formula, space group, case, theory, remark, result, measured
monoclinic La₂Pd₂Au₃, C2/m, -, MACE-MPA-0 (machine-learned potential), -, formation energy per atom -0.79 eV per atom, -
orthorhombic Bi₂TeO₆, Aea2, -1.5% biaxial strain in the (001) plane, r2SCAN meta-GGA, -, average volume per atom 13.2 Å^3/atom, -
trigonal YbZn₂P₂, P-3m1, -, DFT (PBEsol), -, average volume per atom 17.8 Å^3/atom, volume 19.02 Å³/atom (diffraction)
orthorhombic HfGaB₄, Immm, -, MS2, -, density of states within about 0.2 eV of the Fermi energy 0.162 states/eV per atom, -
triclinic C₁₀H₂₀MgO₁₂, P-1, at 0.5 GPa, HSE06+D3(BJ), -, computed band-gap energy 4.24 eV, -
C6Cl2N2S4, P21/c, -, r2SCAN+D3(BJ)-ATM, doubtful: it includes the strain energy of another functional's geometry, formation energy per atom 0.10 eV per atom, -
Zn2MoO5, C2, -, DFT (PBEsol), -, average volume per atom 12.1 Å^3/atom, -
rhombohedral AlAgF₆, R-3, "-3% uniaxial strain along [0001], other dimensions held", r2SCAN meta-GGA, -, mean nearest-neighbour (NN) spacing 1.836 Å; minimum first-shell coordination distance d_min of F 1.801 Å; largest F–ligand distance in the first coordination shell 1.801 Å, -
cubic RhNiAl₂, Fm-3m, -, DFT (PBEsol), -, computed band-gap energy 0.00 eV, -
tetragonal HfCrN, P4/nmm, -, DFT-LDA, -, average volume per atom 11.3 Å^3/atom, -
orthorhombic In₃As₂Sb, Immm, -, DFT-LDA, -, average volume per atom 23.5 Å^3/atom, -
orthorhombic Ta₆NbWC₄N₄, Fmm2, +1% uniaxial strain along [010], HSE12, -, computed band-gap energy 0.00 eV, -